Calculated properties

[SevenNet-l3i5 (machine-learned potential)] CdGa2GeN4 (space group I-4): lowest zone-center optical phonon frequency (negative if imaginary) = 138.3 cm-1
[DFT (PBE)] TiO2 (space group P3221) (remark: doubtful): lowest zone-center optical phonon frequency (negative if imaginary) = 17.83 cm-1
[DFT (PBEsol)] NaBiTi2O6 (sodium bismuth titanate) (space group P4/mmm) (remark: doubtful): direction-averaged hole mass mh (harmonic mean) = 1.454 m_0
[DFT (PBEsol)] NbAg2 (space group I4/mmm), at 9 GPa: mean density of states in a window of roughly ±0.2 eV centred on EF = 0.639 states/eV per atom, avg. Fermi velocity vF = 6.018 10⁵ m/s
[DFT (PBEsol)] SeSiSr3 (space group P3m1), at 2 GPa: calculated smallest direct gap = 0.440 eV
[DFT (r2SCAN)] MoSeTe, 2D sheet, +1.2% biaxial strain in its plane: electron affinity (EA) = 4.13 eV
[DFT (PBE)] GaAlP2 (space group P-4m2): lowest zone-center optical phonon frequency (negative if imaginary) = 93.09 cm-1
[DFT-LDA] CdIMgP (space group P3m1): bulk modulus B0 = 31 GPa
[DFT (PBE)] AlGa3N4 (space group Cm): cell length a = 11.77 angstrom, cell parameter along the b axis = 3.196 angstrom, unit-cell edge length c = 5.532 angstrom, density ρ = 5.284 g/cm^3, mean nearest-neighbor separation = 1.936 angstrom, angle β between the conventional lattice vectors a and c = 118.0 deg
[rigid-ion Morse (force field)] diopside (calcium magnesium metasilicate) (space group C2/c): volume per atom = 11.3 Å^3/atom; vs expt.: volume 10.96 Å³/atom (297 K, diffraction)
[vdW-DF-cx] fluorite magnesium fluoride, -3% uniaxial strain along [110], other dimensions held: direction-averaged hole mass mh (harmonic mean) = 1.998 m_0, elastic strain energy = 4.807 meV atom⁻¹, tension-positive uniaxial stress = -5.066 GPa
[SevenNet-l3i5 (machine-learned potential)] HfZr2TiO8 (space group P-42m), +0.75% uniaxial strain along [001]: volume per atom = 11.2 Å^3/atom
[DFT (PBEsol)] Al5P3As2 (space group I-4m2), -0.75% biaxial strain in the (110) plane: elastic strain energy = 0.903 meV atom⁻¹, average of the two in-plane principal stresses (tension taken as positive) = -0.908 GPa
[DFT (PBE)] AgNiV (space group Imm2): heat of formation = 0.17 eV/atom
[DFT (PBE)] GaInSTe (space group Pm): GH = 10.59 GPa, Young's modulus (Voigt–Reuss–Hill average) = 27.69 GPa, Hill-averaged Poisson ratio = 0.307, vL (polycrystal) = 2.873 km s⁻¹, S-wave velocity of the polycrystalline material = 1.517 km s⁻¹
[PET-OMat-S (machine-learned potential)] GeN2OSi (space group Cm), +1.5% biaxial strain in the (001) plane: volume per atom = 13.4 Å^3/atom
[DFT (PBE)] CdMnTe2 (space group Cm): volume per atom = 33.9 Å^3/atom
[DFT (PBEsol)] TlBPAs (space group R3m), -3% biaxial strain in the (11-20) plane: cell length a = 3.692 angstrom, unit-cell edge length c = 18.89 angstrom, density ρ = 6.972 g/cm^3, mean nearest-neighbor separation = 2.114 angstrom, distance from arsenic to the closest atom in its first coordination shell = 2.176 angstrom, longest As bond length in the first coordination shell = 2.275 angstrom
[r²SCAN+rVV10] SeTe3Zr2 (space group P3m1), +1% biaxial strain in the (0001) plane: elastic strain energy = 2.187 meV atom⁻¹, average of the two in-plane principal stresses (tension taken as positive) = 1.191 GPa
[r²SCAN+rVV10] F6Pb2Zn (space group I4/mmm), at 7.5 GPa: electron effective mass = 0.81 m_0
[DFT (PBE)] HfGeO4 (space group P-4m2): volume per atom = 10.8 Å^3/atom; vs expt.: HfGeO4 (I41/a): volume 10.34 Å³/atom (diffraction)
[rigid-ion Morse (force field)] GeO4Sn (space group P2/c), -2% biaxial strain in the (001) plane: elastic strain energy = 12.25 meV atom⁻¹, average of the two in-plane principal stresses (tension taken as positive) = -9.678 GPa
[DFT (PBE)] CdHgSeTe (space group P3m1): bulk modulus B0 = 38 GPa
[PBE+U] Eu2Ga8Mn (space group P4/mmm): magnetization M = 1.03 Bohr magnetons per atom